compound & symmetry & system & measured & theory & remark & result \\
\hline
GeSi2O6 & C222 & - & - & PET-MAD-S 1.6+D3(BJ) (machine-learned potential) & - & lowest optical phonon at the zone centre (negative if imaginary) -102.2 cm⁻¹ \\
orthorhombic TiSi & Cmmm & - & - & RPBE & - & volume 15 Å³ per atom \\
tetragonal perovskite KNbO3 & - & under uniaxial strain of +0.8% in the [100] direction & - & hybrid DFT (HSE06) & - & calculated band gap 2.9 eV \\
tetragonal RbFeF4 & P4/mmm & (001) in-plane biaxial strain of +1% & - & DFT (r2SCAN) & - & energy relative to the unstrained cell 1.591 meV/atom; mean in-plane stress, positive in tension 1.544 GPa \\
InGa3Se4 & P3m1 & - & - & HSE06@PBE & - & calculated band gap 1.2 eV \\
SnPtSe4 & - & isolated sheet & - & DFT-PBEsol & - & ionization energy 5.5 eV \\
Yb2SO & P4/mmm & -1% biaxial strain in the (001) plane & - & DFT-PBE & doubtful & lattice constant a 3.668 Å; mean distance to the nearest neighbour 2.594 Å; shortest distance from O to its first shell of neighbours 2.594 Å \\
CsRbV2F10 & Pmc21 & - & - & PBE+U & - & magnetic moment 0.0 μB per atom \\
monoclinic GeSi8C3 & Cm & +2% [001] uniaxial strain, lateral dimensions fixed & - & rev-vdW-DF2 & - & density of states within about 0.4 eV of the Fermi level 0.120 states/eV per atom \\
monoclinic HfTi3O8 & C2/m & under uniaxial strain of -1.6% in the [001] direction & - & DFT-PBE & - & lattice constant a 9.465 Å; lattice constant b 6.093 Å; lattice constant c 4.632 Å; density 5.596 g/cm³; mean distance to the nearest neighbour 1.974 Å; shortest distance from Ti to its first shell of neighbours 1.952 Å \\
orthorhombic FePt2Ni & Pmmm & - & - & DFT-PBE & - & volume 14 Å³ per atom \\
M'-type YTaO4 & - & at 5 GPa & - & DFT-PBE & - & longest distance from Ta to its first shell of neighbours 2.214 Å; change in volume -3.468 % \\
PbMnCl2I2 & - & isolated sheet, isotropic in-plane strain of +4.8% & - & PBEsol+U & - & electron effective mass 0.42 electron masses \\
hexagonal WMo2C3 & P-6m2 & at 3 GPa & - & DFT-PBEsol & - & lattice constant a 2.885 Å; lattice constant c 8.424 Å; density 11.26 g/cm³; mean distance to the nearest neighbour 2.178 Å; shortest distance from W to its first shell of neighbours 2.182 Å; longest distance from W to its first shell of neighbours 2.182 Å \\
MgCu2-type ZrZn2 & - & - & - & DFT-PBEsol & - & lowest optical phonon at the zone centre (negative if imaginary) 104.0 cm⁻¹ \\
cubic PbSnO3 & Pm-3m & at 10 GPa & PbSnO3 (Fd-3m) at ambient pressure: volume 15.39 Å³/atom (diffraction) & RPBE & - & volume 14 Å³ per atom \\
cubic ZrGa3 & Pm-3m & - & - & PET-OMAD-S (machine-learned potential) & without LO-TO splitting & highest zone-center phonon 218 cm⁻¹ \\
tetragonal TiVO4 & I-4m2 & (001) in-plane biaxial strain of +1.5% & - & DFT (LDA) & - & lattice constant a 3.777 Å; lattice constant c 9.011 Å; density 4.206 g/cm³; mean distance to the nearest neighbour 1.904 Å; shortest distance from Ti to its first shell of neighbours 1.922 Å; longest distance from Ti to its first shell of neighbours 1.974 Å \\
monoclinic Ti2SnO6 & C2 & +2% (001) biaxial strain, out-of-plane dimension fixed & - & DFT-PBEsol & - & calculated smallest direct gap 3.625 eV \\
trigonal WMoAl10 & P312 & at 8 GPa & - & DFT (r2SCAN) & - & lattice constant a 4.777 Å; lattice constant c 8.691 Å; density 5.314 g/cm³; mean distance to the nearest neighbour 2.691 Å; shortest distance from W to its first shell of neighbours 2.692 Å; longest distance from W to its first shell of neighbours 2.758 Å \\
rhombohedral ScInO3 & R3c & - & - & MACE-MPA-0 (machine-learned potential) & - & elastic constant C44 70.87 GPa \\
WMoSSe3 & P3m1 & - & - & TASK & - & calculated band gap 0.7 eV \\
InAlO3 & R32 & - & - & MACE-MPA-0 (machine-learned potential) & - & volume 11 Å³ per atom \\
α′-Ag3In & Pm-3m & (111) in-plane biaxial strain of -0.8% & - & DFT-PBE & doubtful & density of states within about 0.2 eV of the Fermi level 0.314 states/eV per atom; energy relative to the unstrained cell 0.066 meV/atom \\